At the G0W0 from r2SCAN, plus r2SCAN's shift by spin-orbit coupling level, inverse spinel magnesium indium sulfide [Imma, no. 74] (r2SCAN-optimized structure) shows a computed electronic band gap of 2.27 eV.

In experiments on Tl2Hg3Se4 (C2/c), the optical gap is 1.57 eV (at an unstated temperature). According to r2SCAN0, the thallium mercury selenide Tl2Hg3Se4 [C2/c, no. 15] (geometry: r2SCAN-rVV10) has a computed electronic band gap of 2.61 eV.

At the r2SCAN+rVV10 level, Li2MoO3(TeO3) [P2_1/c, no. 14] shows a crystal cohesive energy of 4.85 eV atom⁻¹.

At the r2SCANh level, K2NiF4-type strontium orthotitanate shows a computed minimum direct band gap of 3.46 eV.

As measured, MgO (Fm-3m) has a formation enthalpy of -601.7 kJ/mol (298 K, coarse-crystalline). At the r2SCAN+D3 level, B1 magnesium oxide shows a formation energy per atom of -3.04 eV atom⁻¹.

At the PBE level, Li2GeO3 (lithium metagermanate) [Cmc2_1, no. 36] shows a bulk modulus B0 of 68 GPa.

In experiments on KTaO3 (Pm-3m), a = 3.99 Å (perovskite, cubic perovskite cell). At the r²SCAN level, cubic potassium tantalate shows a length of lattice vector a of 3.990 Å.

In experiments on VNi3 (I4/mmm), a = 3.542, c = 7.173 Å (D022). At the HSE06 level, D022 VNi3 shows a length of lattice vector a of 3.477 Å and a lattice constant c of 7.117 Å.